In experiments on RbCl (Fm-3m), the volume is 35.63 Å³/atom (diffraction). At the GGA-PBEsol level, rubidium chloride in Pm-3m shows a cell volume per atom of 29 Å^3/atom.
At the SCAN level, HfSiC2 in R3m shows a cell volume per atom of 13 Å^3/atom.
In the lab, Rh (Fm-3m) shows a volume of 13.75 Å³/atom (diffraction). According to GGA-PBE, rhodium has a cell volume per atom of 14 Å^3/atom.
As measured, unstrained BaS3 (P21212) has a volume of 24.16 Å³/atom (diffraction). According to PET-OMat-S (machine-learned potential), barium trisulfide in P-42_1m (under biaxial strain of -3% in the (110) plane) has a cell volume per atom of 25 Å^3/atom.